DFT results

At the vdW-DF-cx level, KNa2POS3 [Cm] shows a calculated minimum direct band gap of 3.239 eV.
According to DFT (PBEsol), InAl3N4 [Amm2] (-0.8% uniaxial strain along [100]) has a calculated minimum direct band gap of 1.882 eV.
At the DFT (r2SCAN) level, ordered Cd0.4Mg0.6S0.4Te0.6 [No. 160] (+2% equibiaxial strain in (0001), other strain components zero) shows a calculated minimum direct band gap of 1.106 eV.
According to DD-PBE0, BaGa2Te4 [Cccm] has a calculated minimum direct band gap of 1.473 eV.
As measured, Mg0.5Zn0.5O (alloy, P63mc) has a band gap of 4.5 eV (film). According to DFT (PBEsol), ordered Mg0.5Zn0.5O [No. 129] (-3% equibiaxial strain in (001), other strain components zero) has a calculated minimum direct band gap of 3.457 eV.
According to r2SCAN0, ordered Ag2ZnSiSe1.5S2.5 [No. 1] has a calculated minimum direct band gap of 3.634 eV.
At the evGW0@r2SCAN level, RbMgAuS2 [No. 67] shows a calculated minimum direct band gap of 3.539 eV.
At the evGW0@r2SCAN level, Ba2SiO4 [I4/mmm] shows a calculated minimum direct band gap of 4.938 eV.
At the HSE12 level, Mg2STe [R3m] (+1.5% biaxial strain in the (0001) plane) shows a calculated minimum direct band gap of 2.656 eV.
According to hybrid DFT (HSE06), ordered Hg0.25Zn0.5Cd0.25S0.25Se0.75 [No. 8] has a calculated minimum direct band gap of 1.310 eV.
According to hybrid DFT (HSE06), SnFBr [C2/m] has a calculated minimum direct band gap of 3.200 eV.
At the DFT (r2SCAN) level, K2PbZrTe4 [No. 10] shows a calculated minimum direct band gap of 0.591 eV.
At the hybrid DFT (HSE06) level, Sr3Ga3Ge2SbO14 [No. 150] ((0001) plane strained biaxially by +1.5%) shows a calculated minimum direct band gap of 5.055 eV.
At the DFT (PBEsol) level, MgGa2GeN4 [No. 6] (lattice parameters set to MgAl2GeN4 values) shows a calculated minimum direct band gap of 1.819 eV.
According to MGGAC, Pb7STe6 [R-3m] has a calculated minimum direct band gap of 1.148 eV.
At the hybrid DFT (HSE06) level, ordered In0.5Al2.5N2As [No. 146] (+2.4% equibiaxial strain in (0001), other strain components zero) shows a calculated minimum direct band gap of 2.250 eV.
At the GW (G0W0@HSE06) level, MgScGaO4 [Imma] shows a calculated minimum direct band gap of 5.858 eV.
At the hybrid DFT (HSE06) level, Ca6Se3O2 [No. 12] shows a calculated minimum direct band gap of 1.065 eV.
At the hybrid DFT (HSE06) level, Pb3Bi2Se6 [No. 166] shows a calculated minimum direct band gap of 0.903 eV.
At the DFT (r2SCAN) level, BaPb2S3 [P-3m1] shows a calculated minimum direct band gap of 1.567 eV.
At the hybrid DFT (HSE06) level, LiHfIrGe [No. 216] shows a calculated minimum direct band gap of 2.265 eV.
When unstrained WS2 (3R, R3m) is measured, the smallest direct gap is 2.06 eV (77 K, A exciton transition energy, exciton binding not added). According to HSE06+D3(BJ), 3R-WS2 [R3m] (+4.5% biaxial strain in the (0001) plane) has a calculated minimum direct band gap of 1.740 eV.
At the hybrid DFT (HSE06) level, ScGe2TaO8 [No. 119] shows a calculated minimum direct band gap of 5.928 eV.
At the SOGGA11-X level, CaSe2 [C2/c] shows a calculated minimum direct band gap of 3.321 eV.